Computed values

When CsAgCrTe<sub>2</sub> in Cccm, No. 66 is calculated with r²SCAN+rVV10, the maximum magnetic moment on an individual atom is 3.58 μB, the μ_0M_s is 0.00 T and the energetic preference for ferromagnetism over the lowest-lying alternative ordering is -28 meV per magnetic atom. When FeZrOF<sub>5</sub> in Pmc2<sub>1</sub>, No. 26 is calculated with DFT-PBE, the E<sub>f</sub> is -2.88 eV/atom. We ran r²SCAN+U, with Yb³⁺ and U = 5 eV on La<sub>2</sub>YbO<sub>4</sub>I in P4/mmm, No. 123 (U: 5, valence: 3) and found that its position of the highest occupied 4f level (r2SCAN+U) is -3.7 eV and its bottom of the unoccupied 4f states (r2SCAN+U) is 2.5 eV. When ordered K<sub>0.5</sub>Na<sub>0.5</sub>VN<sub>2</sub> in P2<sub>1</sub>/m, No. 11 is calculated with r²SCAN+rVV10, the theoretical density is 3.42 g/cm^3, the energy above the convex hull of competing phases is 18 meV per atom and the cohesion energy is 4.83 eV/atom. When Rb3NbO2(O2)2 in P1 is calculated with DFT-r2SCAN, the magnetization M is 0.00 μ_B/atom. We ran r²SCAN+rVV10 on CoB2O3F2 in Cm and found that its E<sub>f</sub> is -2.46 eV/atom. We ran DFT-PBEsol on CoMnSe<sub>2</sub> in I-42d, No. 122 and found that its magnetization M is 0.50 μ_B/atom. Experimentally, CsNiCl3 (P63/mmc) has an ordered moment of 1.04 μB (for Ni, neutron scattering). When CsNiCl<sub>3</sub> in P6<sub>3</sub>/mmc, No. 194 is calculated with r²SCAN+U+rVV10, the maximum magnetic moment on an individual atom is 1.67 μB, the μ_0M_s is 0.00 T and the energetic preference for ferromagnetism over the lowest-lying alternative ordering is -4 meV per magnetic atom. When TcMnB in P6<sub>2</sub>22, No. 180 is calculated with DFT-r2SCAN, the theoretical density is 8.46 g/cm^3, the energy above the convex hull of competing phases is -16 meV per atom, the cohesion energy is 5.59 eV/atom and the density of states at the Fermi energy is 0.32 per eV per atom. When LiAgSnF<sub>6</sub> in P-31c, No. 163 is calculated with DFT-r2SCAN, the E<sub>f</sub> is -2.46 eV/atom. When MgAlPS in Pmc2<sub>1</sub>, No. 26 is calculated with DFT-r2SCAN, the E<sub>f</sub> is -1.17 eV/atom. When TlHgCl3 in P3121 is calculated with r²SCAN+rVV10, the E<sub>f</sub> is -0.98 eV/atom. We ran PBEsol+DMFT at 600 K with a fixed double counting, paramagnetic on Co<sub>2</sub>H in P-3m1, No. 164 (double counting: fixed, kelvin: 600) and found that its paramagnetic DMFT band gap is 0.0 eV, its effective mass enhancement from dynamical mean-field theory is 2.1, its γ per formula unit (DMFT) is 41.8 mJ/(mol K²), its maximum persistent local moment μ<sub>loc</sub> (one Cartesian component, paramagnetic DMFT) is 0.7 μB and its maximum instantaneous local moment along a single axis (DMFT) is 1.56 μB. As measured, RbLuS2 (R-3m) has a volume of 26.25 Å³/atom (293 K, diffraction). When RbLuS<sub>2</sub> in P-3m1, No. 164 is calculated with r²SCAN+rVV10, the volume per atom is 26.0 Å3/atom. When Zn(OH)<sub>2</sub>·H<sub>2</sub>O in P2<sub>1</sub>, No. 4 is calculated with r²SCAN+rVV10, the magnetization M is 0.00 μ_B/atom. When LiVF<sub>4</sub> in I4<sub>1</sub>md, No. 109 is calculated with DFT-HSE06, the computed band gap E<sub>g</sub> is 3.32 eV. We ran r²SCAN+rVV10 on MgV3O6 in R3 and found that its maximum magnetic moment on an individual atom is 1.34 μB, its μ_0M_s is 0.60 T, its Fermi-level spin polarization magnitude is 100 % and its energetic preference for ferromagnetism over the lowest-lying alternative ordering is 19 meV per magnetic atom. We ran PBEsol+DMFT at 600 K on CaPbMnO<sub>4</sub> in Aea2, No. 41 (double counting: following, kelvin: 600) and found that its smaller of the magnetic-ion shares of the valence and conduction band edge states in DMFT, taken as 0 when no gap exists or a wide band sets it is 8 %. We ran DFT-PBE on Cu<sub>2</sub>AlBS<sub>4</sub> in Pmn2<sub>1</sub>, No. 31 and found that its volume per atom is 16.4 Å3/atom. We ran r²SCAN+rVV10 on Cs<sub>3</sub>Sn<sub>2</sub>Br<sub>9</sub> in P3m1, No. 156 and found that its theoretical density is 4.48 g/cm^3, its energy above the convex hull of competing phases is 6 meV per atom and its cohesion energy is 3.03 eV/atom. We ran DFT-r2SCAN on Cs<sub>2</sub>KFe<sub>3</sub>F<sub>12</sub> in C2/m, No. 12 (remark: the magnetic order is undecided) and found that its maximum magnetic moment on an individual atom is 3.95 μB, its μ_0M_s is 0.00 T and its energetic preference for ferromagnetism over the lowest-lying alternative ordering is -71 meV per magnetic atom. We ran r²SCAN+rVV10 on CsPb<sub>3</sub>(B<sub>3</sub>O<sub>6</sub>)(SO<sub>4</sub>)<sub>2</sub> in P3m1, No. 156 and found that its computed band gap E<sub>g</sub> is 4.28 eV. We ran PBE0 on layered perovskite Rb<sub>2</sub>MgF<sub>4</sub> and found that its computed minimum direct band gap is 9.37 eV, its theoretical density is 3.90 g/cm^3 and its energy above the convex hull of competing phases is -10 meV per atom. Experiment gives La2NiO4 (I4/mmm) a band gap of 4.0 eV (K2NiF4 type). When K2NiF4-type La<sub>2</sub>NiO<sub>4</sub> is calculated with r²SCAN+rVV10, the computed band gap E<sub>g</sub> is 1.00 eV.